Computed values

Formula  Space group  Method  Volume per atom [Å^3/atom]  measured
ScPdP  F-43m  r2SCAN+rVV10  18  -
ErGa3  No. 221  r²SCAN  19  volume = 18.67 Å³/atom (diffraction)
ordered Hf0.5Ti0.5O2  No. 13  r²SCAN  11  -
BeI4Na2  No. 227  r2SCAN+rVV10  32  -
Be3CrO6  No. 157  r²SCAN  9  -
GeIrLi4  No. 71  r²SCAN  14  -
HfNbCN  P4/mmm  GGA-PBE  12  -
AlCu42Ni8Pa14  No. 174  r²SCAN  15  -
Ba2O6VY  No. 38  r²SCAN  15  -
ThGeO4  I41/a  r²SCAN  13  ThGeO4 (I41/amd): volume = 14.24 Å³/atom (diffraction)
TeIBr  P21/m  r²SCAN  36  -
mohite (Cu2S3Sn)  -  r²SCAN  20  volume = 20.06 Å³/atom (293 K, diffraction)
Ag2ZnCl4  Pmn21  r2SCAN+rVV10  24  -
HHoMgSi  No. 129  r²SCAN  16  -
Ag3CuDyMg5  No. 99  r²SCAN  19  -
TeO2  Pbcn  r2SCAN+rVV10  17  TeO2 (P41212): volume = 14.70 Å³/atom (diffraction)